Simulation summary

PBEsol gives neutral hydrogen in an interstitial position (H_{i}) in Y2Fe3Al in P6_3/mmc (36-atom cell, from the pure elements) a formation energy of -0.83 eV.

PBEsol gives the (010) face of Cd2ZnSe3 in Imm2 (12.6 Å film) an ionization potential of 5.60 eV.

PBEsol gives Zn substituting for Al in TiAlN2 in I-42d (1 in 8) a substitution energy of 1.50 eV.

HSE06 predicts that a sheet of Ge2STe in Pmc21 (2 layers) has a calculated band gap of 1.22 eV.

r2SCAN predicts that a selenium atom occupying a sulfur lattice site (Se_{S}) (site 1 of 3) in Ba2CdS3 in Pnma (1 in 24) has a lattice constant a of 8.995 Å, a lattice constant b of 4.378 Å, a lattice constant c of 17.40 Å, a mean distance from the doped site to its 2 nearest neighbours of 2.661 Å and a change in volume per atom of 0.496 %.

MACE-MPA-0 (machine-learned potential) predicts that the (110) face of SrHfPd2 in P4/mmm (9.6 Å film) has a surface energy of 0.72 J/m².

WC gives Y5ScAs3Te3 in Cm (remark: doubtful: it includes the strain energy of another functional's geometry) a formation energy of -1.57 eV per atom.

HSE06 gives BaVAsO6 in P312 a calculated smallest direct gap of 2.968 eV and a hole mass (harmonic mean over directions) of 2.066 m_e.

SevenNet-l3i5 (machine-learned potential) predicts that Hf4NbN5 in I4/m has an elastic constant C44 of 79.83 GPa, a Poisson's ratio (Hill average) of 0.333, a longitudinal speed of sound in a polycrystal of 5.776 km/s, a transverse speed of sound in a polycrystal of 2.892 km/s and an elastic Debye temperature of 427.3 K.

r2SCAN+D3(BJ) predicts that Sr2Mg6Zn3 in P31m has a density of states within about 0.4 eV of the Fermi level of 0.580 states/eV per atom.

B3LYP gives Pb substituting for Mg in MgTa2O6 in P42/mnm (1 in 4) a calculated widest gap near the Fermi level of 2.749 eV and a calculated gap between filled and empty levels of 2.749 eV. When undoped MgTa2O6 (P42/mnm) is measured, the band gap is 4.28 eV (absorption edge in optical transmission).

HSE06 predicts that a 2D form of yttrium(III) bromide has a calculated widest gap near the Fermi level of 5.434 eV and a calculated gap between filled and empty levels of 5.434 eV.

r2SCAN gives the (11-20) face of CaNbB4 in P6/mmm (7.7 Å film) a density of states within about 0.2 eV of the Fermi level of 0.360 states/eV per atom.

optPBE-vdW gives the (110) surface of Sc3RuPt2 in P4/mmm (7.0 Å film) a work function of 4.16 eV.

HSE06 gives neutral xenon in an interstitial position (Xe_{i}) in TlSbTeO6 in P312 (27-atom cell) a calculated widest gap near the Fermi level of 2.870 eV and a calculated gap between filled and empty levels of 2.870 eV.

r2SCAN+rVV10 gives the (10-10) face of TiMn2O6 in P-31m (12.4 Å film) (remark: not the ground state) a net magnetic moment of 0.67 μB per atom.